ZnH6C5O4 (P2/c): calculated and measured properties

Volume. Calculations give 9.14 Å³/atom with r2SCAN+rVV10. In the lab it is 9.66 Å³/atom (293 K, diffraction).